{"compound": "TiVGe4", "space_group": "F222", "system": "point defect Nb_V, 1 out of 6", "method": "r²SCAN", "energy of substitution [eV]": -0.63}
{"compound": "Ge4STe3", "space_group": "Cm", "system": "point defect Cl_S, 1 out of 4", "method": "DFT-LDA", "theoretical largest gap near EF [eV]": 0.294, "theoretical HOMO-LUMO gap [eV]": 0.000}
{"compound": "rock-salt zirconium nitride", "method": "r²SCAN", "remark": "doubtful: the k-mesh, or the interpolation on it, may be too coarse", "density of electronic states g(E) within roughly 0.4 eV on either side of the Fermi level [states/eV per atom]": 0.305}
{"compound": "akimotoite (MgSiO3)", "space_group": "R-3", "method": "PBE+D3", "electron band mass [m_0]": 0.41}
{"compound": "orthorhombic tridymite (SiO2)", "space_group": "C2221", "method": "r²SCAN", "theoretical band gap [eV]": 6.26, "observed": "SiO2 (phase not stated): band gap = 9.0 eV (300 K)"}
{"compound": "NbSnS2Se2", "space_group": "Cm", "system": "atomically thin sheet, number of layers: 2", "method": "PW91", "theoretical band gap [eV]": 0.00}
{"compound": "CuAl3", "space_group": "C2/m", "system": "point defect Ge_Al (next to 9 Al and 3 Cu), 1 out of 27", "method": "GGA-PBEsol", "density of electronic states g(E) within roughly 0.4 eV on either side of the Fermi level [states/eV per atom]": 0.354}
{"compound": "IrSbS", "space_group": "Pmn21", "method": "SCAN", "remark": "doubtful: it includes the strain energy of another functional's geometry", "ΔHf [eV per atom]": -0.54}
{"compound": "Ge2BiSbS5", "space_group": "Cm", "method": "GGA-PBEsol", "volume per atom [Å^3/atom]": 23.3}
{"compound": "AlIn2GaN4", "space_group": "Cm", "method": "GGA-PBEsol", "enthalpy of mixing ΔH_mix from the Pm end members In3GaN4 and Al3GaN4 [meV per atom]": 42.47}
{"compound": "SrPdZnSi2", "space_group": "I-4m2", "system": "point defect In_Zn, 1 out of 5", "method": "PET-OMAD-S (machine-learned potential)", "energy of substitution [eV]": 0.43}
{"compound": "4H-Ge", "space_group": "P63/mmc", "system": "neutral Ge vacancy (site 1 of 2), under -3% of biaxial strain in the (0001) plane, 32-atom cell, from the pure elements", "method": "GGA-PBEsol", "remark": "doubtful: it includes the strain energy of another functional's geometry", "defect formation enthalpy ΔHf [eV]": 1.92}
{"compound": "W3VS8", "space_group": "Pmm2", "system": "point defect W_i^{0}, 24 atoms per supercell", "method": "rev-vdW-DF2", "remark": "doubtful: the cells may differ in a second way, such as a distortion that only some of them made, so their differences needn't come from the stated change", "density of electronic states g(E) within roughly 0.4 eV on either side of the Fermi level [states/eV per atom]": 0.191}
{"compound": "Ru2PSb", "space_group": "Pmn21", "system": "neutral Sb-on-Ru antisite (11-fold site), 32-atom cell", "method": "GGA-PBE", "average outward breathing displacement of the defect's nearest neighbours [angstrom]": 0.120, "maximum host-atom displacement [angstrom]": 0.497}
{"compound": "MgAg2Al", "space_group": "Fm-3m", "system": "point defect Pd_Ag, 1 out of 16", "method": "GGA-PBE", "lattice parameter along the a axis [angstrom]": 6.504, "average bond length at the dopant site (8 nearest neighbors) [angstrom]": 2.749, "change in average atomic volume [%]": -0.715}
{"compound": "r-BN", "space_group": "R3m", "method": "DFT-LDA", "volume per atom [Å^3/atom]": 8.7, "observed": "BN (F-43m): volume = 5.91 Å³/atom (diffraction)"}
{"compound": "La2TaSbO8", "space_group": "Cm", "method": "GGA-PBEsol", "remark": "doubtful", "harmonic average of the effective mass of holes over crystal directions [m_0]": 2.415}
{"compound": "(001)-oriented pyrite iron diselenide surface", "system": "film 8.6 angstroms in thickness", "method": "GGA-PBEsol", "remark": "doubtful", "theoretical band gap [eV]": 0.29, "observed": "bulk FeSe2 (Pnnm): band gap = 0.9 eV"}
{"compound": "zinc tin arsenide", "space_group": "R3m", "method": "optB88-vdW", "density of electronic states g(E) within roughly 0.4 eV on either side of the Fermi level [states/eV per atom]": 0.091}
{"compound": "SrB4S7", "space_group": "Pmn2_1", "system": "point defect As_S (site 4 of 4), dopant: As, 3.57%", "method": "GGA-PBEsol", "total magnetization of the cell [μ_B]": 1.003, "largest on-site spin moment [μ_B]": 0.335}
{"compound": "(11-20)-oriented Hf2Ti2C3N surface", "space_group": "R-3m", "system": "film 6.3 angstroms in thickness", "method": "GGA-PBEsol", "density of electronic states g(E) within roughly 0.2 eV on either side of the Fermi level [states/eV per atom]": 0.397}
{"compound": "Mo6InAs", "space_group": "Pm-3", "system": "Ga substituting for In, 1 in 4", "method": "GGA-PBEsol", "energy of substitution [eV]": -1.52}
{"compound": "anti-Ruddlesden-Popper Sr4Sb2O", "space_group": "I4/mmm", "method": "GGA-PBEsol", "harmonic average of the effective mass of holes over crystal directions [m_0]": 0.262, "G_Hill [GPa]": 30.15, "E_Hill [GPa]": 73.98, "C11 [GPa]": 94.77, "C12 [GPa]": 21.10}
{"compound": "CdHfAs2O8", "space_group": "I-4m2", "method": "GGA-PBEsol", "lattice parameter along the a axis [angstrom]": 6.882, "unit cell dimension c [angstrom]": 6.165, "crystal density [g/cc]": 6.469, "average distance from each atom to its closest neighbor [angstrom]": 1.793, "min. internuclear distance [angstrom]": 1.710}